AgCuInGaTe4 (space group I-4) by LDA → mean atomic volume 28.8 Å³/atom
CO2 (space group P42/mnm), at 2 GPa by HSE06+D3 → mean atomic volume 12.9 Å³/atom; vs lab value: CO2 (Pa-3) at ambient pressure: volume 14.82 Å³/atom (150 K, diffraction)
KHF2 (space group R-3m) by SevenNet-0 (machine-learned potential) → mean atomic volume 17.9 Å³/atom; vs lab value: KHF2 (I4/mcm): volume 13.68 Å³/atom (diffraction)
NiCu3Ag2 (space group P-3m1) by r2SCAN+rVV10 → mean atomic volume 13.2 Å³/atom
BaCuAgVS4 (space group C2) by PET-OMat-S (machine-learned potential) → mean atomic volume 23.2 Å³/atom
LaMoN3 (space group Pmc21), +0.8% uniaxial deformation along [010] by r²SCAN → mean atomic volume 13.5 Å³/atom
Be2SeTe (space group I-42d), +2.25% biaxial strain in the (100) plane by r2SCAN+D3(BJ) → mean atomic volume 20.0 Å³/atom
silver trifluoride (space group R-3c) by vdW-DF3-opt1 (remark: doubtful: it relaxed to a cell whose proportions differ from the given one's by over 8%) → mean atomic volume 14.8 Å³/atom
CrFe2ScN (space group P4/mmm) by r²SCAN → mean atomic volume 12.1 Å³/atom
Pb7Sn3 (space group C2/m) by PET-OMAD-S (machine-learned potential) → mean atomic volume 28.9 Å³/atom
MnRh (space group Pmma) by r²SCAN (remark: not the ground state; doubtful) → mean atomic volume 12.1 Å³/atom; vs lab value: MnRh (Pm-3m): volume 14.10 Å³/atom (diffraction)
Ca2Cu2NAs (space group P-6m2) by PET-OMAD-S (machine-learned potential) → mean atomic volume 16.4 Å³/atom
AlW4 (space group I4/m) by BLYP → mean atomic volume 16.5 Å³/atom
CaZn2AlGa (space group F222) by r²SCAN → mean atomic volume 18.8 Å³/atom
Ag4Si (space group Im-3m) by AM05 → mean atomic volume 19.5 Å³/atom
LuAlNb2O8 (space group Cm) by SevenNet-l3i5 (machine-learned potential) → mean atomic volume 13.8 Å³/atom
magnesium hexafluorostannate (space group Fm-3m), at a pressure of 8 GPa by r²SCAN → mean atomic volume 14.1 Å³/atom
Cu2ZnHfS4 (space group I-42m) by HSE06 → mean atomic volume 20.2 Å³/atom
PdAuZn (space group Cm) by r2SCAN+SOC → mean atomic volume 15.2 Å³/atom
Zn2GaAl (space group C2/m) by LDA → mean atomic volume 14.7 Å³/atom
BaSrO4 (space group Cmmm) by MACE-MPA-0+D3(BJ) (machine-learned potential) → mean atomic volume 15.9 Å³/atom
Sc2S (space group P-3m1), +3.6% uniaxial deformation along [1-100] by HSE06 → mean atomic volume 21.0 Å³/atom
MgSc2Au (space group Fm-3m) by PET-OMAD-S (machine-learned potential) → mean atomic volume 19.8 Å³/atom
HfTi2Ga (space group Pmmm) by rev-vdW-DF2 → mean atomic volume 17.5 Å³/atom
Si2GeSn (space group P3m1) by PBEsol → mean atomic volume 23.9 Å³/atom
SrMgGaAl2 (space group Imm2) by TPSS → mean atomic volume 22.7 Å³/atom
gallium arsenide (space group P42/mnm) by r²SCAN → mean atomic volume 24.0 Å³/atom; vs lab value: GaAs (F-43m): volume 22.59 Å³/atom (diffraction)
Ba10CaLa (space group I4/mmm), biaxially strained by -1% in the (100) plane by HSE06 → mean atomic volume 61.6 Å³/atom
Zn3Al (space group Imm2) by PET-OMat-S (machine-learned potential) → mean atomic volume 15.7 Å³/atom
Ba3SSe2 (space group Immm) by TM → mean atomic volume 34.8 Å³/atom
Ba4NiPt (space group P2/m) by r²SCAN → mean atomic volume 44.8 Å³/atom
SrRhGa3 (space group I4mm) by r²SCAN → mean atomic volume 20.2 Å³/atom